DFT results

DFT-r2SCAN run on CaZn3O4 [I-42m], -0.5% uniaxial strain along [100] finished: cell parameter along the c axis = 9.158 Å, density = 4.776 g cm⁻³, mean nearest-neighbor separation = 2.010 Å, shortest bond length from Zn to its first coordination sphere = 1.974 Å, d_max from Zn to its first coordination shell = 1.992 Å
DFT-PBEsol run on monoclinic AlScY6N8 [P2/m, no. 10], uniaxial strain ε = +1% along [100] finished: length of lattice vector a = 5.873 Å, lattice constant b = 3.330 Å, cell parameter along the c axis = 11.01 Å, density = 5.612 g cm⁻³, mean nearest-neighbor separation = 2.335 Å, shortest bond length from Sc to its first coordination sphere = 2.273 Å
DFT-PBEsol run on Pb2ZrSnO6 [P4mm], +1% biaxial strain in the (110) plane finished: length of lattice vector a = 4.126 Å, cell parameter along the c axis = 8.377 Å, density = 8.391 g cm⁻³, mean nearest-neighbor separation = 2.146 Å, shortest bond length from Pb to its first coordination sphere = 2.540 Å, d_max from Pb to its first coordination shell = 2.581 Å
DFT-PBEsol run on monoclinic Ga3InN2Sb2 [Cm, no. 8] finished: electronic density of states near the Fermi level (within about 0.2 eV) = 0.268 states/eV per atom
WC run on TaC [P63/mmc] finished: mean atomic volume = 13.0 Å³/atom; vs measured: TaC (Fm-3m): volume 11.04 Å³/atom (diffraction)
DFT-PBEsol run on monoclinic Ga4TeSeS2 [Pm, no. 6] finished: density = 4.455 g cm⁻³, mean nearest-neighbor separation = 2.377 Å, length of lattice vector a = 5.814 Å, lattice constant b = 3.820 Å, cell parameter along the c axis = 9.224 Å, interaxial angle β in the conventional cell = 91.04 degrees
DFT-PBEsol run on HfMo5N6 [C2/m] finished: mean atomic volume = 10.1 Å³/atom
MACE-MPA-0 (machine-learned potential) run on orthorhombic NiPt2Fe [Pmmm, no. 47], uniaxial strain ε = -2.4% along [001] finished: mean atomic volume = 13.7 Å³/atom
PBE+U run on cubic Zn2Ru3Gd5 [I213, no. 199] finished: magnetic moment = 3.59 μB/atom
DFT-PBE run on monoclinic HfO2 [P21/c, no. 14], under biaxial strain of -0.75% in the (001) plane finished: mean in-plane normal stress in the tension-positive convention = -3.104 GPa
DFT-PBEsol run on orthorhombic Al2Co [Cmcm, no. 63] (remark: without LO-TO splitting) finished: highest Γ-point phonon frequency = 464 cm^-1
PET-OMat-S (machine-learned potential) run on trigonal WTiZrN3 [P3m1, no. 156] (remark: without LO-TO splitting) finished: highest Γ-point phonon frequency = 574 cm^-1
PET-OMat-S (machine-learned potential) run on cubic Nb4GeC3 [P-43m, no. 215] finished: lowest zone-centre optic mode frequency (negative when imaginary) = 74.76 cm^-1
DFT-r2SCAN run on cubic ordered RuGe0.5Si0.5 [Fm-3m, no. 225] finished: mean atomic volume = 13.1 Å³/atom
GFN1-xTB (tight binding) run on rhombohedral In2As2AlP5 [R3m, no. 160] (remark: without LO-TO splitting) finished: highest Γ-point phonon frequency = 438 cm^-1
PET-OMAD-S (machine-learned potential) run on trigonal GaBAs2 [P3m1, no. 156] finished: mean atomic volume = 17.9 Å³/atom